Simulation summary

In experiments on InN (F-43m), the highest zone-centre phonon is 457 cm⁻¹ (film, Raman scattering).
Task: estimate the PET-OMAD-S (machine-learned potential) result for wurtzite indium mononitride (space group #186) (+3% [1-100]/[0001] shear strain) (remark: without LO-TO splitting).
Answer: highest optical phonon frequency at Γ 553 1/cm

Task: estimate the PBEsol result for Ag2Ga2GeO6 (space group #12) (under 9 GPa) (remark: without LO-TO splitting).
Answer: highest optical phonon frequency at Γ 662 1/cm